Within SevenNet-l3i5 (machine-learned potential), SnGe₂Se₃ in P3̄m1 is found to have a V/N of 25 Å³ per atom.

BiTiBaLiO₆ in F4̄3m (12 GPa) was studied in PBE+U, where its V/N equals 13 Å³ per atom.

ordered Hf₀.₅Ti₀.₅Si in Pmc2₁ ((001)-plane biaxial strain: -1.5%) was studied in DFT (PBE), where its V/N equals 16 Å³ per atom.

Within PET-MAD-S 1.6 (machine-learned potential), AlSc₂As₃ in P6̄m2 is found to have a V/N of 20 Å³ per atom.

Within vdW-DF2, PbZn4Se5 in I4/mmm (at 4.5 GPa) is found to have a V/N of 23 Å³ per atom.

Within DFT (PBE), ordered In₀.₅Ga₀.₅As in P3m1 is found to have a V/N of 27 Å³ per atom.

Cu₅In₃O₄ in Pm (8 GPa) was studied in DFT (PBEsol), where its V/N equals 13 Å³ per atom.

Within DFT (PBE), BaTiGe in P4/nmm (-1.6% biaxial strain in the (001) plane) is found to have a V/N of 32 Å³ per atom.

Within PET-MAD-S 1.6 (machine-learned potential), V3GeN in Cmcm (at 7.5 GPa) is found to have a V/N of 11 Å³ per atom.

In the lab, GaCuO2 (R-3m) shows a volume of 11.32 Å³/atom (diffraction). Within MACE-MPA-0 (machine-learned potential), GaCuO₂ in P6̄m2 is found to have a V/N of 12 Å³ per atom.

Within DFT (PBEsol), Ag₃SbO₄ in P4̄3n is found to have a V/N of 15 Å³ per atom.

Within DFT (PBEsol), Se₂MoO₉ in Cmmm is found to have a V/N of 13 Å³ per atom.

Ga₆PN₅ in P31m was studied in MACE-MPA-0 (machine-learned potential), where its V/N equals 13 Å³ per atom.

SnHf₃O₈ in P4̄m2 was studied in r2SCAN+SOC, where its V/N equals 11 Å³ per atom.

Experiment gives Se (P21/c) at ambient pressure a volume of 30.28 Å³/atom (diffraction). Se in Pmc21 (at 4 GPa) was studied in PBE+D4 (remark: doubtful), where its V/N equals 21 Å³ per atom.

Within DFT-LDA, AlGaMgSe₄ in I4̄ is found to have a V/N of 24 Å³ per atom.

Within PBE+D3(BJ), MoHfS₃Te in P3m1 is found to have a V/N of 20 Å³ per atom.

Within DFT-LDA, Mg3CdTe4 in P-43m is found to have a V/N of 33 Å³ per atom.

Within r2SCAN meta-GGA, SnGe in Imm2 (-2% uniaxial strain along [010]) is found to have a V/N of 29 Å³ per atom.

Sr2HfSnO6 in Fm-3m was studied in DFT (PBEsol), where its V/N equals 14 Å³ per atom.

Within PET-OMat-S+D3(BJ) (machine-learned potential), ordered Mg₀.₅Zn₁.₅BeSe₃ in P31m is found to have a V/N of 21 Å³ per atom.

Within DFT (PBEsol), Zn₂MnMg₃O₆ in P3m1 (P3m1-type order, 25% pairs of dissimilar atoms) (remark: not the ground state) is found to have a V/N of 12 Å³ per atom.

Al₄In₃P₃As₄ in R3m ((0001)-plane biaxial strain: -0.8%) was studied in PET-OMAD-S+D3(BJ) (machine-learned potential), where its V/N equals 23 Å³ per atom.

Within WC, GaZn₅ in P6̄m2 (-4.5% [11̄00] uniaxial strain) is found to have a V/N of 14 Å³ per atom.

WTa in R3̄m was studied in MS2, where its V/N equals 17 Å³ per atom.

In the lab, Cu (Fm-3m) shows a volume of 11.49 Å³/atom (180 K, diffraction). Within EAM (force field), Cu is found to have a V/N of 12 Å³ per atom.

Within DFT (PBE), Sn₂W in P6₄22 is found to have a V/N of 20 Å³ per atom.

Within SevenNet-l3i5+D3(BJ) (machine-learned potential), ordered Ge₀.₅Si₀.₅O₂ in F4̄3m is found to have a V/N of 19 Å³ per atom.

Within DFT (PBEsol), Fe5Ni3 in C2 is found to have a V/N of 11 Å³ per atom.

Within PET-OMat-S (machine-learned potential), Hg₆Mo in Fm3̄m is found to have a V/N of 23 Å³ per atom.

Experimentally, unstrained ZnO (P63mc) has a volume of 11.90 Å³/atom (298 K, diffraction). Within DFT-LDA, ZnO (-1.5% [0001] uniaxial strain) is found to have a V/N of 11 Å³ per atom.

In the lab, ZrO2 (Fm-3m) shows a volume of 11.34 Å³/atom (diffraction). Within DFT (PBEsol), cubic ZrO₂ is found to have a V/N of 11 Å³ per atom.